Simulation summary

r2SCAN predicts that Li2SeO4 (space group P21/c) has an atomic volume of 12.8 A^3/atom. Experiment gives Li2SeO4 (R-3) a volume of 12.41 Å³/atom (diffraction).

HSE06@PBE predicts that trigonal AlAs3Ga2 (11-20) (space group P3m1) (slab thickness = 8.1 Å) has an E_vac − E_VBM of 5.49 eV.

RPBE gives rhombohedral Cu3InO2 (0001) (space group R-3m) (slab thickness = 6.5 Å) (remark: doubtful: it includes the strain energy of another functional's geometry) a specific surface energy of 0.05 J/m2.

PBEsol predicts that monoclinic ordered Sn0.2Ge0.4Si0.4 (space group Cm) has a lattice parameter along the a axis of 13.45 angstrom, a length of lattice vector b of 4.063 angstrom and a unit-cell parameter c of 9.960 angstrom.

HSE06@PBE predicts that orthorhombic ordered CdS0.8Se0.2 (1 0 0) (space group Imm2) (slab thickness = 6.2 Å) has an E_vac − E_VBM of 6.46 eV.

PET-OMat-S (machine-learned potential) predicts that hexagonal Cd2Y (11-20) (space group P6/mmm) (slab thickness = 9.9 Å) has a specific surface energy of 0.93 J/m2.

PET-OMat-S (machine-learned potential) predicts that rhombohedral AlBN2 (11-20) (space group R3m) (slab thickness = 7.2 Å) has a specific surface energy of 1.15 J/m2.

PET-OMat-S+D3(BJ) (machine-learned potential) predicts that MgCdTe2 (space group P3m1) has an atomic volume of 33.9 A^3/atom.

LDA gives orthorhombic Ge2HfSi2Ti3 (space group Fmmm) (remark: doubtful: it includes the strain energy of another functional's geometry) a formation energy per atom of -0.52 eV atom⁻¹.

WC gives trigonal C3MoSi2 (space group P3m1) a density of states within about 0.4 eV of the Fermi energy of 0.336 states/eV per atom.

PBE gives a (100) film of ordered PtGe0.5Si0.5 (film thickness ca. 7 Å, Miller indices {110} referred to the underlying tetragonal lattice) a density of states within about 0.2 eV of the Fermi energy of 0.270 states/eV per atom.

PBEsol predicts that trigonal CN2Ti3 (space group P-3m1) (remark: without LO-TO splitting) has an ω_max(Γ) of 663 1/cm.

SevenNet-l3i5+D3(BJ) (machine-learned potential) predicts that an arsenic atom occupying a selenium lattice site (site 2 of 2) in trigonal Al4SSe2Te (space group P3m1) (sublattice concentration 1/8) has a substitutional energy of 1.53 eV.

WC gives tetragonal Co2Si2Zr (1 0 0) (space group I4/mmm) (slab thickness = 3.7 Å) a density of states within about 0.2 eV of the Fermi energy of 0.909 states/eV per atom.

PET-OMat-S (machine-learned potential) gives orthorhombic MoSi6W2 (0 0 1) (space group Immm) (slab thickness = 9.7 Å) a specific surface energy of 2.58 J/m2.

PBE predicts that an antimony atom occupying a titanium lattice site (site 2 of 2) in rhombohedral MgMnO6Ti2 (space group R3) (sublattice concentration 1/8) has a cell spin magnetic moment of 19 Bohr magnetons and a maximum local spin moment of 4.319 Bohr magnetons.

GLLB-SC gives neutral interstitial beryllium in trigonal Be3CdS3Se (space group P3m1) (32 atoms per supercell) a computed widest band gap in the vicinity of the Fermi level of 1.227 eV and a computed HOMO-LUMO gap of 1.002 eV.

PET-OMat-S (machine-learned potential) predicts that triclinic Ir2MoO8W (space group P-1) has a bulk modulus K of 229 GPa.

PBE gives monoclinic BrCdS2Sb (space group C2/m) a lattice parameter along the a axis of 13.22 angstrom, a length of lattice vector b of 3.971 angstrom, a unit-cell parameter c of 9.842 angstrom, a ρ_calc of 4.865 g/cc, a mean nearest-neighbor separation of 2.611 angstrom and a lattice angle β of the conventional cell of 91.58 deg. In the lab, it shows a = 12.938 Å (293.15 K, X-ray diffraction, on the paper's own axes).

r2SCAN predicts that the (010) surface of Ge2Sc2SeTe4 (space group Cm) (8.6 Å film) has an E_vac − E_VBM of 5.01 eV.

PBEsol predicts that a (100) film of Hf2Pd (thickness t ≈ 8 Å) has a lattice parameter along the a axis of 3.259 angstrom, a length of lattice vector b of 10.63 angstrom, a mean nearest-neighbor separation of 2.777 angstrom and a height difference Δz between the highest and lowest atoms of 6.304 angstrom.

RPBE predicts that the (110) surface of BSb (space group F-43m) (9.3 Å film) has an electron affinity of 4.35 eV.

PBE predicts that the (100) surface of Li2AgF6 (space group P42/mnm) (7.1 Å film) (remark: doubtful: it includes the strain energy of another functional's geometry) has a specific surface energy of 0.35 J/m2.

r2SCAN predicts that Na substituting for Hf in HfTi4N5 (space group R-3m) (1 in 4) has a density of states within about 0.4 eV of the Fermi energy of 0.370 states/eV per atom.